rambergite (MnS), at 1 GPa | DFT-r2SCAN (remark: not the ground state) | mean atomic volume: 22.2 Å³ per atom [measured: MnS (F-43m) at ambient pressure: volume 21.95 Å³/atom (diffraction)]
C6H6N2O2Te (P-1), at 2 GPa | rVV10 | mean atomic volume: 10.2 Å³ per atom
Cr<sub>3</sub>S<sub>4</sub> (No. 148) | SevenNet-0 (machine-learned potential) | mean atomic volume: 17.8 Å³ per atom [measured: Cr3S4 (C2/m): volume 15.71 Å³/atom (diffraction)]
BaAg2SiSe2Te2 (Fmm2) | DFT-r2SCAN | mean atomic volume: 29.3 Å³ per atom
InSb (No. 63) | MS-PBEl | mean atomic volume: 27.9 Å³ per atom [measured: InSb (F-43m): volume 33.85 Å³/atom (diffraction)]
TaNiSi (No. 62) | GAM | mean atomic volume: 13.0 Å³ per atom
SmSF (No. 129), at 8 GPa | DFT-r2SCAN | mean atomic volume: 16.3 Å³ per atom [measured: SmSF (P4/nmm) at ambient pressure: volume 17.29 Å³/atom (diffraction)]
K<sub>3</sub>Rb<sub>3</sub>H<sub>4</sub>Cl<sub>2</sub> (No. 5) | r²SCAN+D4+SOC | mean atomic volume: 28.0 Å³ per atom
TiPt2Al5 (I4/mmm), +2.4% uniaxial strain along [100] | PET-OMAD-S (machine-learned potential) | mean atomic volume: 15.2 Å³ per atom
Bi<sub>4</sub>Te<sub>4</sub>SeS (No. 10), under uniaxial strain of -2.25% in the [010] direction | rev-vdW-DF2 | mean atomic volume: 32.0 Å³ per atom
Sr<sub>2</sub>SiGeH<sub>12</sub> (No. 166), (0001) biaxial strain, ε = +2.4% | DFT-PBEsol | mean atomic volume: 10.1 Å³ per atom
Y<sub>2</sub>Ni<sub>2</sub>CGe<sub>2</sub> (No. 12), at 8 GPa | DFT-r2SCAN | mean atomic volume: 15.3 Å³ per atom
IrCo<sub>5</sub>Ni (No. 107) | MACE-MPA-0 (machine-learned potential) | mean atomic volume: 11.6 Å³ per atom
LaPt<sub>4</sub>NiGa<sub>2</sub> (No. 166) | DFT-r2SCAN | mean atomic volume: 17.3 Å³ per atom
K<sub>2</sub>CoTe<sub>2</sub> (No. 72), spin-polarized, FM | DFT-PBEsol | mean atomic volume: 32.7 Å³ per atom
Fe<sub>5</sub>Co<sub>2</sub>Sn (No. 139) | DFT-r2SCAN | mean atomic volume: 12.7 Å³ per atom